DFT results

At the r2SCAN level, a (110) slab of cubic HoNiBi (space group F-43m) (4.5 Å thick) shows a surface energy σ of 0.81 J m-2.

According to M08-HX, CaPb2O5 (space group P-1) has a calculated bandgap energy of 4.38 eV.

According to r2SCAN, a Pb<sub>Si</sub> center (8-fold site) in hexagonal Nb<sub>5</sub>Si<sub>4</sub> (space group P6<sub>3</sub>/mcm) (1 of 16 replaced) has a lattice parameter a of 7.871 Å, a lattice parameter c of 5.388 Å, a mean dopant–neighbour distance over the 8 closest atoms of 2.725 Å and an atomic volume change ΔΩ/Ω<sub>0</sub> of 2.465 %.

According to PBEsol+D3(BJ), a (010) slab of monoclinic Cs<sub>2</sub>Li<sub>3</sub>Br<sub>5</sub> (space group C2/m) (6.5 Å thick) has an E<sub>vac</sub> − E<sub>CBM</sub> of 1.72 eV.

At the LDA level, a (010) slab of monoclinic Sc<sub>6</sub>Se<sub>5</sub>S (space group C2/m) (11.4 Å thick) shows an electron work function of 3.37 eV.

According to r2SCAN+SOC, a (110) slab of orthorhombic Pt<sub>5</sub>In<sub>2</sub> (space group Cccm) (11.9 Å thick) has a DOS near E<sub>F</sub> (about ±0.2 eV) of 0.536 states/eV per atom.

At the HSE06 level, HfPdCuGa (space group F-43m) shows a DOS near E<sub>F</sub> (about ±0.2 eV) of 0.246 states/eV per atom and a mean Fermi velocity ⟨v<sub>F</sub>⟩ of 6.280 10⁵ m/s.

According to r2SCAN, a v<sub>Ti</sub> (q = 0) center in tetragonal TiMnPd<sub>6</sub> (space group P4/mmm) (relative to the pure elements, supercell of 32 atoms) has a ΔE<sub>f</sub> of 4.05 eV.

According to r2SCAN, monoclinic Cr<sub>3</sub>CoTe<sub>8</sub> (space group C2/m) (remark: doubtful: it includes the strain energy of another functional's geometry) has an enthalpy of formation of -0.28 eV/atom.

According to HSE06, a Sn<sub>Bi</sub> center in triclinic SrBiNO<sub>5</sub> (space group P1) (1 of 4 replaced) has a lattice parameter a of 5.693 Å, a lattice parameter b of 5.839 Å, a lattice parameter c of 7.860 Å, a mean dopant–neighbour distance over the 4 closest atoms of 2.078 Å and an atomic volume change ΔΩ/Ω<sub>0</sub> of -0.238 %.

At the TM level, the (0001) surface of Mg4Pt2Ag (space group R-3m) (14.2 Å film) (remark: doubtful: it includes the strain energy of another functional's geometry) shows a surface energy σ of 1.08 J m-2.

At the r2SCAN level, a Sn<sub>Ga</sub> center (site 1 of 2) in monoclinic ScInGaN<sub>3</sub> (space group C2/m) (1 of 4 replaced) shows a calculated largest energy gap near the Fermi level of 1.782 eV and a calculated energy gap between occupied and unoccupied states of 0.000 eV.

At the HISS level, a (11-20) slab of rhombohedral MgLa<sub>2</sub>MnO<sub>6</sub> (space group R-3) (8.2 Å thick) (remark: doubtful: the result may have an error that comes from the set-up or the analysis) shows a largest local spin magnetic moment μ<sub>spin</sub> of 2.713 Bohr magnetons.

At the rev-vdW-DF2 level, an atomically thin sheet of monoclinic NbWMoSe<sub>6</sub> (space group Cm) (2-layer slab) shows an electron work function of 5.63 eV.

At the r2SCAN level, Ge substituting for As in a sheet of AsP (6.25% Ge) shows an ionization potential (IP) of 5.65 eV.

According to HISS, a Ta<sub>Ag</sub> center in chalcopyrite AgGaSe<sub>2</sub> (1 of 10 replaced) has a calculated largest energy gap near the Fermi level of 1.760 eV. When undoped AgGaSe2 (I-42d) is measured, the band gap is 1.79 eV.